According to PET-OMAD-S (machine-learned potential), the Cu(110) surface (t_film = 5.0 Å) has a γ_surf of 1.96 J/m². Experiment gives Cu (Fm-3m) a mean surface energy of 1.7 J/m² (solid-vapor). At the r2SCAN level, V_B^0 in LaB6 (space group Pm-3m, No. 221) (cell size N_atoms = 28) shows a DOS near EF (about ±0.4 eV) of 0.162 states/eV per atom. At the PBE level, the beta-Ag2Te(010) surface (space group P21/c, No. 14) (t_film = 4.5 Å) shows a γ_surf of 0.21 J/m². According to PW91, the GeSiO4(100) surface (space group Cmmm, No. 65) (t_film = 9.2 Å) has a calculated Eg (direct) of 2.332 eV. According to GFN1-xTB (tight binding), bct C (space group I4/mmm, No. 139) has a volume of 5.9 Å³ per atom. As measured, C (Fd-3m) has a volume of 5.67 Å³/atom (313 K, diffraction). At the PBEsol level, rock-salt LaSe shows a volume of 27.3 Å³ per atom. When it is measured, the volume is 27.65 Å³/atom (diffraction). At the PBE level, Zn_Te^0 (next to 1 Cd and 3 Zn) in CdZnTe2 (space group P3m1, No. 156) (cell size N_atoms = 36) shows a mean radial shift ⟨Δr⟩ of the defect's first neighbours (negative if inward) of 0.086 Å and a maximum displacement of a host atom from its unrelaxed position of 0.607 Å. According to PBE, Sc2GaAlN4 (space group R3m, No. 160) has a lattice parameter a of 3.089 Å and a unit cell dimension c of 30.02 Å. At the PBEsol level, zinc-blende CdTe (space group F-43m) shows a volume of 33.9 Å³ per atom. In experiments on CdTe (F-43m), the volume is 34.01 Å³/atom (diffraction). At the PBEsol level, the FeB-type HfSi(001) surface (t_film = 10.4 Å) shows a γ_surf of 2.58 J/m². According to PET-OMAD-S+D3(BJ) (machine-learned potential), a sheet of Hg2GeO4 (space group Fddd, No. 70) (2 monolayers) has a cleavage energy of 0.91 J/m². According to PBEsol, the Ta2NbC3(001) surface (space group I4/mmm, No. 139) (t_film = 6.7 Å) has a γ_surf of 1.75 J/m². At the PBE level, CoAsP (space group P21, No. 4) shows a volume of 14.5 Å³ per atom. At the PBEsol level, a (110) film of TaC (~8 Å thick, outermost Ta replaced by Nb) shows an average nearest-neighbor distance ⟨dNN⟩ of 2.140 Å, a vertical distance between the top and bottom atoms of 6.295 Å and a minimum distance d_min from a substitution site to any atom in the rest of the slab of 2.085 Å. At the MACE-MPA-0 (machine-learned potential) level, Al_Ni in L10 CuNi (1/16 substitution) shows a substitutional energy of -1.51 eV. At the r2SCAN level, the (11-20) surface of SnSeTe (space group P3m1) (4.1 Å film) shows a work function φ of 4.83 eV. At the PBEsol level, the Cd2PCl(11-20) surface (space group P3m1, No. 156) (t_film = 4.3 Å) shows an E_vac − E_CBM of 3.77 eV. According to PBEsol, the wurtzite InSb(10-10) surface (t_film = 4.0 Å) has a calculated Eg (direct) of 1.383 eV. When bulk InSb (zincblende, F-43m) is measured, the band gap is 0.17 eV (300 K). According to PBEsol, In4P3Sb (space group I-42m, No. 121) (remark: doubtful: the gap is so narrow that the bands may be inverted) has an electron effective mass of 0.02 m0. According to LDA, the zinc-blende GaN(110) surface (t_film = 4.8 Å) has an ionization potential (IP) of 5.87 eV. Experimentally, GaN (P63mc) has an ionisation energy of 7.5 eV (p-type; sum of electron affinity and band gap). According to BLYP+D3, the In2SeS(100) surface (space group Pmn21, No. 31) (t_film = 6.1 Å) has an ionization potential (IP) of 4.86 eV. At the PBE level, the (110) surface of Ta2W (space group P4/mmm) (6.9 Å film) shows a γ_surf of 2.73 J/m². According to revPBE, the (11-20) surface of K2PtSi2 (space group P-3m1) (5.7 Å film) (remark: doubtful: the cells may differ in a second way, such as a distortion that only some of them made, so their differences needn't come from the stated change) has a calculated Eg (direct) of 0.415 eV. At the r2SCAN level, the ScNbB2(100) surface (space group Pmn21, No. 31) (t_film = 6.3 Å) shows a calculated bandgap energy of 0.00 eV. According to PBE, Fe2Sc3InS8 (space group R-3m, No. 166) has a volume of 20.9 Å³ per atom. At the PET-OMat-S (machine-learned potential) level, Sr4Au4AsPBi2 (space group Imm2, No. 44) shows an enthalpy of formation of -0.76 eV atom⁻¹. At the r2SCAN level, Si_B in chalcopyrite CuBS2 (1/8 substitution) shows a substitutional energy of 1.90 eV. According to PBE+D3(BJ), InGaNSb (space group P3m1, No. 156) has a DOS near EF (about ±0.2 eV) of 0.207 states/eV per atom. According to PBEsol, 4H-SiC has a volume of 10.3 Å³ per atom. As measured, SiC (51-layer polytype, R3m) has a volume of 10.34 Å³/atom (diffraction). At the PBEsol level, Ca3AsPO8 (space group R3m, No. 160) (remark: doubtful) shows a hole eff. mass (directional harmonic avg.) of 2.304 m0. At the HSE06 level, the (11-20) surface of In2AlP3 (space group P3m1) (4.1 Å film) shows a calculated bandgap energy of 2.71 eV. At the PBE level, the anti-rutile Ti2N(100) surface (t_film = 12.4 Å) shows an average nearest-neighbor distance ⟨dNN⟩ of 2.058 Å, a z_max − z_min of the slab's atomic positions of 11.38 Å and a closest atom–atom distance of 1.977 Å.